First-principles data

crystal & symmetry & system & method & remark & result & experimental value \\
\hline
intermetallic ScHfW4 & F-43m & - & mBEEF & - & density of states within about 0.2 eV of the Fermi level 0.633 states/eV per atom & - \\
CsRb2KS2 (cesium rubidium potassium sulfide) & P-4m2 & - & DFT (PBEsol) & - & electron effective mass 0.34 m_e & - \\
Al3BN4 & P-43m & - & DFT-LDA & - & volume 9.0 Å³/atom & - \\
intermetallic RuPdAlGa & Pmmm & - & r2SCAN meta-GGA & - & electron-phonon coupling constant λ 0.201; electrons' mean free path at 300 K 27.35 nm & - \\
NaCdSb & P63/mmc & - & HSE06 hybrid DFT & - & density 4.964 g/cm³; mean distance to the nearest neighbour 3.017 Å; lattice constant a 4.797 Å; mean distance from the Na site to its 12 nearest neighbours 3.511 Å & - \\
Nb4Pt & Fmmm & on the lattice of Nb4Ni & DFT (PBEsol) & - & lowest optical phonon at the zone centre (negative if imaginary) 49.58 cm⁻¹ & - \\
rocksalt cadmium monosulfide & Fm-3m & - & QSGW & - & calculated band gap 1.53 eV & CdS (P63mc): band gap 2.42 eV \\
Al2STe2 & Imm2 & - & DFT-LDA & doubtful: it includes the strain energy of another functional's geometry & formation energy -0.59 eV/atom & - \\
BiNbO4 (bismuth orthoniobate) & Cmc2_1 & - & DFT (PBEsol) & - & volume 13.7 Å³/atom & BiNbO4 (P-1): volume 13.55 Å³/atom (diffraction) \\
RbVOBr3Cl & P1 & - & DFT (PBEsol) & - & mean distance from Cl to its nearest neighbour 2.247 Å & - \\
YAuSe2 (yttrium gold selenide) & C2/m & - & GW (G₀W₀@PBEsol) & - & calculated band gap 2.37 eV & - \\
NaLi2AgI4 (sodium lithium silver iodide) & I-42m & -4.5% uniaxial deformation along [110] & HSE06 hybrid DFT & - & calculated smallest direct gap 4.110 eV & - \\
Mg3Hf2TiIr3Al3 & Imm2 & biaxially strained by +1.5% in the (001) plane & r2SCAN meta-GGA & without LO-TO splitting & highest zone-center phonon 385 cm-1 & - \\
Y3NbN4 (yttrium niobium nitride) & Cmmm & - & SevenNet-0 (machine-learned potential) & - & volume 13.6 Å³/atom & - \\
intermetallic TiCu2 & Fd-3m & - & DFT-LDA & - & density of states within about 0.2 eV of the Fermi level 1.420 states/eV per atom; spin polarisation near the Fermi level 41.23 % & - \\
Fr2CuF5 (francium copper fluoride) & P4/mmm & - & PBEsol+SOC & - & magnetic moment 0.11 μB/atom & - \\
Sr2TeBr2 & R-3m & - & MACE-MPA-0+D3(BJ) (machine-learned potential) & - & elastic constant C44 5.07 GPa; Poisson's ratio (Hill average) 0.285 & - \\
Sr2AgO2Br & R-3m & - & SG4 & - & calculated band gap 2.74 eV & - \\
intermetallic TiMnRhSn & F-43m & keeping the TiMnCoSn lattice & r²SCAN+rVV10 & - & magnetic moment 0.00 μB/atom & - \\
Sr2WCO6 & P-1 & - & DFT (PBEsol) & - & density 6.523 g/cm³; mean distance to the nearest neighbour 2.052 Å; lattice constant a 5.472 Å; lattice constant b 5.472 Å; lattice constant c 5.540 Å; mean distance from the C site to its 6 nearest neighbours 2.023 Å & - \\
Rb4Ta3NbO12 (rubidium tantalum niobium oxide) & Im-3m & - & HSE06 hybrid DFT & - & calculated smallest direct gap 3.258 eV & - \\
CdSbP & I2_12_12_1 & - & r2SCAN meta-GGA & - & density 5.508 g/cm³; mean distance to the nearest neighbour 2.569 Å; lattice constant a 4.814 Å; lattice constant b 7.551 Å; lattice constant c 8.795 Å; mean distance from the Sb site to its 2 nearest neighbours 2.537 Å & - \\
intermetallic Co2CuAl & I4/mmm & - & HSE06 hybrid DFT & doubtful: the cell isn't fully relaxed & calculated band gap 0.00 eV & - \\
Ga4BSb5 & I-4m2 & - & AM05 & - & calculated band gap 0.00 eV & - \\
Y6C3SeS2 & C2/m & - & r2SCAN meta-GGA & - & density 5.073 g/cm³; mean distance to the nearest neighbour 2.597 Å; lattice constant a 6.475 Å; lattice constant b 11.21 Å; lattice constant c 6.777 Å; β of the conventional cell 108.6 ° & - \\
In3GaSe3S & Cm & at p = 6 GPa & r²SCAN+D3(BJ) & - & calculated smallest direct gap 1.105 eV & - \\
α-elemental bismuth & - & biaxially strained by -1.6% in the (11-20) plane & DFT-LDA & without LO-TO splitting & highest zone-center phonon 96 cm-1 & unstrained Bi (rhombohedral, R-3m): highest zone-centre phonon 90 cm⁻¹ (single crystal, 300 K, Raman scattering) \\
LaCuAs2 (lanthanum copper arsenide) & R-3m & - & TM & - & calculated band gap 0.00 eV & - \\
intermetallic MgScRh4 & F-43m & keeping the MgLaRh4 lattice & r2SCAN meta-GGA & - & resistivity at 300 K 48.9 μΩ cm & - \\
intermetallic Cu3In & I4/mmm & - & r2SCAN meta-GGA & without LO-TO splitting & highest zone-center phonon 211 cm-1 & - \\
SnPtSSe3 & P3m1 & - & DFT-LDA & doubtful: it relaxed to a cell whose proportions differ from the given one's by over 8% & lowest optical phonon at the zone centre (negative if imaginary) 37.02 cm⁻¹ & - \\
ScIrSn & F-43m & - & DFT-LDA & - & lowest optical phonon at the zone centre (negative if imaginary) 141.8 cm⁻¹ & - \\